First-principles data

compound & space group & case & theory & result & observed \\
\hline
silicon diselenide & I-42d, No. 122 & - & SevenNet-l3i5+D3(BJ) (machine-learned potential) & atomic volume 25.0 Å³ per atom & SiSe2 (Ibam): volume 28.28 Å³/atom (diffraction) \\
Ga$_3$Al$_2$As$_4$Sb & Cm, No. 8 & Ge at the Ga position (site 3 of 3), 1 out of 9 & PET-OMAD-S (machine-learned potential) & energy of substitution 0.89 eV & - \\
(10-10)-oriented MoAl$_5$ surface & P6$_3$22, No. 182 & slab thickness = 12.7 Å & LDA & DOS within ~0.2 eV of E$_F$ 0.340 states/eV per atom & - \\
ordered PtSi$_{0.5}$Ge$_{0.5}$ & Pmc2$_1$, No. 26 & - & PET-OMat-S (machine-learned potential) & frequency of the lowest Γ-point optical mode (negative values denote imaginary frequencies) -33.42 cm⁻¹ & - \\
(100)-oriented NbTi surface & Cmmm, No. 65 & slab thickness = 4.8 Å & PBE & DOS within ~0.2 eV of E$_F$ 1.489 states/eV per atom & - \\
(101)-oriented L1₀-ordered AuAg surface & - & slab thickness = 7.2 Å & PBE & avg. NN distance r$_{NN}$ 2.916 Å; separation of the film's two opposite outermost atomic planes 4.809 Å; minimum distance between any two atoms 2.912 Å & - \\
Zr$_3$CN$_2$ & P-3m1, No. 164 & neutral N on the C site, calculated in a cell of 24 atoms & PBE & mean outward relaxation of the nearest neighbours around the defect 0.011 Å; maximum host-atom displacement 0.023 Å & - \\
HfVO$_4$ & I-4m2, No. 119 & - & PBEsol & atomic volume 12.2 Å³ per atom & - \\